First-principles data

Compound & Symmetry & System & measured & Method & Result \\
\hline
CuS$_2$Zn & P3m1, #156 & ε$_{biax}$ = +2% in the (0001) plane & - & PET-MAD-S 1.6 (machine-learned potential) & lowest optical phonon at the zone centre (negative if imaginary) 69.64 cm⁻¹ \\
ordered Zn$_{0.5}$Hg$_{0.5}$Se$_{0.5}$Te$_{0.5}$ & Pmm2, #25 & ε$_{biax}$ = +0.5% in the (100) plane & - & Stillinger-Weber (force field) & volume 28.1 Å³/atom \\
GaN & - & - & band gap 3.4 eV (bulk) & r²SCAN+D3(BJ)-ATM & theoretical band gap 2.39 eV \\
CuF2 & - & sheet & - & rSCAN & electron affinity 6.47 eV \\
C$_3$NbTaTi & Pm, #6 & shear strain of +3% between the [001] and [100] directions & - & SevenNet-l3i5 (machine-learned potential) & energy relative to the unstrained cell 6.763 meV/atom; shear stress 6.542 GPa \\
Fe$_9$Ni$_2$Pt & P4/mmm, #123 & - & - & DFT (PBEsol) & lattice constant a 3.907 Å; lattice constant c 9.090 Å; density 9.752 g/cm³; mean distance to the nearest neighbour 2.446 Å \\
C$_3$PbSi$_2$ & P3m1, #156 & at a pressure of 1.5 GPa & - & DFT (PBEsol) & volume 12.6 Å³/atom \\
AlNaSi & P4/nmm, #129 & ε$_{biax}$ = +1.5% in the (001) plane & unstrained AlNaSi (P4/nmm): band gap 0 eV (a metal, no gap) & DFT (PBEsol) & theoretical band gap 0.00 eV \\
SnGe7S2Se6 & Pm & +1.6% biaxial strain in the (001) plane & - & PBE0@PBE & theoretical smallest direct gap 1.885 eV \\
BaGaLiP$_2$ & I-4m2, #119 & uniaxial [001] strain of -2% & - & DFT (PBEsol) & volume 20.4 Å³/atom \\
ordered Mg$_{0.5}$Zn$_{0.5}$O & P3m1, #156 & - & Mg0.5Zn0.5O (alloy, P63mc): band gap 4.5 eV (film) & DFT (PBE) & theoretical smallest direct gap 1.731 eV \\
Fe$_2$GeMn & R-3m, #166 & ε$_{biax}$ = -1.5% in the (0001) plane & - & SevenNet-0 (machine-learned potential) & volume 11.4 Å³/atom \\